Simulation summary

* orthorhombic Al3PAs2 (Imm2), with the lattice vectors of Ga3PAs2: r2SCAN meta-GGA hole effective mass m_h* harmonically averaged over directions 0.292 m₀
* FeNiO2 (C2/m), -0.5% uniaxial strain along [010]: DFT (PBEsol) net magnetization 0.00 μB/atom
* Sr2TiPbO6 (P4/mmm): DFT (PBEsol) (remark: doubtful) hole effective mass m_h* harmonically averaged over directions 1.219 m₀
* tetragonal ordered Ba0.5Sr1.5AlNbO6 (I4mm): HSE06@PBE theoretical lowest direct bandgap 2.507 eV
* MnGa2Se4 (I-42m): r2SCAN meta-GGA net magnetization 0.00 μB/atom
* 2H beta-gallium(II) selenide, input structure in space group P63/mmc: r²SCAN+D3(BJ) total energy with respect to the P-6m2 structure -0.01 meV atom⁻¹
* tetragonal TiNbHf2O8 (P-4m2): DFT (PBEsol) (remark: doubtful) DOS near E_F (about ±0.4 eV) 0.307 states/eV per atom, spin polarization around the Fermi energy 39.36 %, maximum atom-resolved spin moment 0.376 μ_B
* hexagonal ordered W0.5Mo0.5Te2 (P-6m2): rev-vdW-DF2 theoretical VBM–CBM gap 0.74 eV
* orthorhombic NbTi2Hf3N6 (Amm2), +3% uniaxial strain parallel to [100]: DFT (PBEsol) cell length a 4.539 angstrom, b-axis lattice constant 4.388 angstrom, cell parameter along the c axis 13.16 angstrom, mass density 10.24 g/cm^3, average nearest-neighbor distance ⟨d_NN⟩ 2.138 angstrom, minimum first-shell distance around Ti 2.127 angstrom
* orthorhombic BiAuCl4 (Cmmm): PET-MAD-S 1.6+D3(BJ) (machine-learned potential) lowest ω_opt(Γ) (< 0 if imaginary) -106.5 1/cm
* Au3Cu3Sn5Sb (P3m1): WC DOS near E_F (about ±0.4 eV) 0.366 states/eV per atom
* rhombohedral ordered PbSe0.25Te0.75 (R-3m), under uniaxial strain of +3% in the [11-20] direction, other dimensions fixed: DFT (PBEsol) theoretical VBM–CBM gap 0.59 eV
* rock-salt scandium mononitride: DFT-LDA (remark: without LO-TO splitting) top zone-centre optical mode 317 1/cm [experimental value: ScN (Fm-3m): highest zone-centre phonon = 340.7 cm⁻¹ (film, spectroscopic ellipsometry)]
* tetragonal BaTiO3 (P4mm), on the lattice of PbTiO3: GW (G0W0@PBE) theoretical lowest direct bandgap 4.171 eV [experimental value: unstrained BaTiO3 (P4mm): smallest direct gap = 3.05 eV (298 K, optical absorption)]
* monoclinic hafnium dioxide (HfO2) (C2/m): r2SCAN meta-GGA theoretical lowest direct bandgap 5.797 eV [experimental value: HfO2 (phase not stated): smallest direct gap = 5.9 eV]
* antimony(III) selenide (Sb2Se3), two-dimensional crystal: DFT-LDA average nearest-neighbor distance ⟨d_NN⟩ 2.795 angstrom, out-of-plane distance between the outermost atoms 6.801 angstrom, cell length a 3.956 angstrom, mean first-shell distance at the Se site 2.850 angstrom